First-principles data

B3LYP gives rhombohedral Ba3Cr2O8 (R-3m) (remark: in its own antiferromagnetic order) a magnetic moment of 0.00 μB/atom.

optB88-vdW predicts that trigonal TiBr2 (P-3m1) (remark: in its own antiferromagnetic order) has a magnetic moment of 0.00 μB/atom.

PBEsol predicts that FeSi-type MnSi has a magnetic moment of 0.46 μB/atom. In the lab, MnSi (P213) shows a saturation moment per atom of 0.2 μB (cubic B20, single crystal, SQUID magnetometry).

OFR2 predicts that tetragonal TiAu2 (I4/mmm) (remark: in its own antiferromagnetic order) has a magnetic moment of 0.00 μB/atom.

r2SCAN+rVV10 gives tetragonal Gd2CuO4 (I4/mmm) (remark: in its own antiferromagnetic order) a magnetic moment of 0.00 μB/atom.

revPBE predicts that beta-NaFeO2 (remark: in its own antiferromagnetic order) has a magnetic moment of 0.00 μB/atom. In experiments on NaFeO2 (R-3m), the saturation moment per atom is 1.25 μB (in a saturating field, pulsed-field magnetization to 25 T).

BEEF-vdW gives orthorhombic CoFe2O4 (Imma) a magnetic moment of 0.43 μB/atom. Experimentally, CoFe2O4 (spinel, Fd-3m) has a saturation moment per atom of 0.529 μB (0 K).

r2SCAN+D4 predicts that CuV2S4 (Fd-3m) has a magnetic moment of 0.43 μB/atom.

MS2 predicts that orthorhombic Cr3C2 (remark: in its own antiferromagnetic order) has a magnetic moment of 0.00 μB/atom.

r2SCAN+rVV10 predicts that hexagonal Pt2B (P63/mmc) has a magnetic moment of 0.00 μB/atom.

B3LYP gives FeB-type MnB (Pnma) a magnetic moment of 1.18 μB/atom. In experiments on MnB (Pnma), the saturation moment per atom is 0.96 μB (0 K).

rev-vdW-DF2 predicts that chalcopyrite MnGeAs2 (remark: in its own antiferromagnetic order) has a magnetic moment of 0.00 μB/atom.

r2SCAN0 predicts that hcp Ho (remark: 4f moments left out) has a magnetic moment of 0.74 μB/atom. As measured, it has a saturation moment per atom of 10.3 μB.

r2SCANh predicts that orthorhombic Fe3Al2Si4 (Cmcm) has a magnetic moment of 0.00 μB/atom.

vdW-DF-cx predicts that rocksalt CrN (Fm-3m) (remark: in its own antiferromagnetic order) has a magnetic moment of 0.00 μB/atom.

BLYP predicts that CsCl-type LuPd (Pm-3m) has a magnetic moment of 0.00 μB/atom.

r2SCAN+U gives cubic CuAl2O4 (Fd-3m) (remark: in its own antiferromagnetic order) a magnetic moment of 0.00 μB/atom.

revPBE gives rhombohedral Ce15B8N25 (R-3c) a magnetic moment of 0.11 μB/atom.

AM05 gives inverse Heusler Fe2CoSi a magnetic moment of 1.21 μB/atom. In experiments on it, the saturation moment per atom is 1.22 μB (polycrystal, 5 K, SQUID magnetometry at 5 T).

SCAN predicts that hexagonal Ti5Ge3 (P63/mcm) has a magnetic moment of 0.00 μB/atom.

RPBE predicts that trigonal TlAgSe2 (P-31m) has a magnetic moment of 0.00 μB/atom.

r2SCAN+D3 gives hcp Dy (P63/mmc) (remark: 4f moments left out) a magnetic moment of 0.59 μB/atom. In experiments on it, the saturation moment per atom is 10.2 μB (extrapolated to 0 K).

r2SCANh predicts that thiospinel MnCr2S4 has a magnetic moment of 1.57 μB/atom. In the lab, it shows a saturation moment per atom of 0.186 μB (spinel, low temperature, canted Mn sublattice).

r2SCAN+rVV10 predicts that hexagonal Eu9MgB20O41S2 (P63/m) has a magnetic moment of 0.78 μB/atom.